Calculated properties

formula; symmetry; case; theory; remark; result; measured
tetragonal Ge2 Ru2 Sr1 Y1; P4mm; -; PBEsol; -; "average DOS within approximately ±0.2 eV of the Fermi level 0.718 states/eV per atom; G_Hill 39.08 GPa; modulus of elasticity (Hill average) 97.23 GPa; elastic modulus C11 165.2 GPa; elastic modulus C12 51.93 GPa; elastic modulus C13 40.98 GPa"; -
tetragonal Ag1 Cd1 Cu1 S4 Sn1; I-4; -; mBJ; -; calculated minimum direct band gap 0.698 eV; -
tetragonal Al2 As1 Cu1 S2; I-4m2; on the lattice of CuGa2AsS2; HSE06; without LO-TO splitting; top zone-centre optical mode 456 cm⁻¹; -
Ti4N5; I4/m; -; LDA (VWN); -; average DOS within approximately ±0.2 eV of the Fermi level 0.232 states/eV per atom; -
orthorhombic Al3 Ni5; Cmmm; +3% biaxial strain in the (010) plane, other dimensions held; r2SCAN; without LO-TO splitting; top zone-centre optical mode 364 cm⁻¹; -
orthorhombic Cu1 Hg7; Fmmm; -; SCAN+rVV10; doubtful: it includes the strain energy of another functional's geometry; E_f 0.13 eV/atom; -
orthorhombic Cu1 Ir1 Ti1; Cmcm; -; r2SCAN; -; average DOS within approximately ±0.2 eV of the Fermi level 0.687 states/eV per atom; -
Cs3TeO4F; P-43m; -1.5% biaxial strain in the (111) plane; PBEsol; -; calculated band-gap energy 3.12 eV; -
LiCaAs; P63/mmc; on the lattice of LiSrAs; GW (G0W0@HSE06); -; calculated minimum direct band gap 2.095 eV; -
orthorhombic Au2 F6 Ra1; Immm; -; HSE06; -; E_f -1.82 eV/atom; -
triclinic Ba2 La1 O6 Ru1; P-1; +1% biaxial strain in the (100) plane; PBEsol+DMFT; not the ground state; "maximum dynamically screened moment of a d shell in the paramagnetic state 2.383 μ_B; maximum instantaneous local moment of a d shell 2.695 μ_B"; -
L12 FePd3; -; -; r2SCAN; -; "lattice parameter a 3.860 Å; density 10.83 g/cm³; mean NN distance 2.729 Å; average bond length from Pd to its 12 closest atoms 2.729 Å"; a = 3.854 Å (AuCu3 type, 296 K, partially ordered, 12% Pd on Fe sites, X-ray powder diffraction)
rhombohedral N1 W2; R-3m; at 8 GPa; LDA; -; "average DOS within approximately ±0.2 eV of the Fermi level 0.524 states/eV per atom; mean Fermi velocity ⟨v_F⟩ 4.254 10⁵ m/s"; -
tetragonal Ca1 Cd1 Te2; P4/mmm; -; PET-OMAD-S (machine-learned potential); -; volume per atom 29.2 Å³/atom; -
tetragonal Au1 Ga1 Ni2; P4/mmm; +1.2% biaxial strain in the (001) plane; r2SCAN-L; -; volume per atom 13.3 Å³/atom; -
tetragonal C1 Hf2 N3 Zr2; P4mm; -; PBEsol; -; volume per atom 11.8 Å³/atom; -
monoclinic Au1 P1 S2; Cm; +2.4% uniaxial strain along [001]; LDA (VWN); -; calculated band-gap energy 0.41 eV; -
monoclinic Al1 Cu1 S1 Se1; Pm; -; optB88-vdW; -; calculated band-gap energy 2.51 eV; -
monoclinic Cd2 Mg1 O4 Zn1; Cm; -; r2SCAN; -; average bond length from Cd to its 4 closest atoms 2.193 Å; -
orthorhombic C1 N2 Ta3; Amm2; -; PET-OMat-S (machine-learned potential); without LO-TO splitting; top zone-centre optical mode 727 cm⁻¹; -
rhombohedral ordered AlP0.5Sb0.5; R3m; -1.5% biaxial strain in the (10-10) plane; MS1; -; volume per atom 24.5 Å³/atom; -
KGaGeSeS3; P1; -; PBEsol; -; "lowest optical phonon frequency at Γ (imaginary shown as negative) 50.35 cm⁻¹; one-third of the trace of the high-frequency dielectric tensor 5.049; n_avg (long-wavelength limit, mean over directions) 2.247"; -
LaGeN2F; Cmcm; -1.6% uniaxial strain along [100]; r2SCAN; -; "E_strain 1.542 meV atom⁻¹; uniaxial stress (tension positive) -1.948 GPa"; -
orthorhombic Mo1 Ni1 Pt1 W1; Pmmm; -; PBEsol; -; "average DOS within approximately ±0.2 eV of the Fermi level 0.889 states/eV per atom; mean Fermi velocity ⟨v_F⟩ 3.427 10⁵ m/s; G_Hill 131.4 GPa; modulus of elasticity (Hill average) 342.8 GPa; orientationally averaged unscreened plasma frequency 5.763 eV; ρ × λ (directional average) 7.780 10⁻¹⁶ Ω m²"; -
cubic Ge6 O8 Si1; F-43m; -; r2SCAN; -; E_f -1.53 eV/atom; -
hexagonal H1 S1 Y1; P-6m2; -; r2SCAN; -; calculated minimum direct band gap 2.598 eV; -
monoclinic La1 O3 Y1; P2/m; -; r2SCAN+D3(BJ); -; "one-third of the trace of the high-frequency dielectric tensor 4.289; n_avg (long-wavelength limit, mean over directions) 2.071"; -
trigonal As1 Ca1 Mg2 Sb1; P3m1; -; HSE06; -; calculated band-gap energy 1.57 eV; -
L12 ZrPt3; -; -0.75% biaxial strain in the (001) plane; r2SCAN+rVV10; -; volume per atom 16.1 Å³/atom; unstrained ZrPt3 (Pm-3m): volume 15.88 Å³/atom (diffraction)
tetragonal Hf1 Ir4 Ta1 Zn2; P4/mmm; -; MS-B86bl; -; E_f -0.62 eV/atom; -
trigonal Al2 Ba1 H2; P-3m1; -; PBEsol; doubtful; "mean NN distance 1.918 Å; avg. 1NN shell distance (Al site) 1.720 Å"; -
orthorhombic As1 Cd1 P1; I2_12_12_1; -; PBEsol; -; "mean phonon thermal conductivity κ_ph at a temperature of 300 K 4.016 W m-1 K-1; isotropic average of the lattice thermal conductivity tensor at 300 K in the absence of isotopic disorder 4.051 W m-1 K-1"; -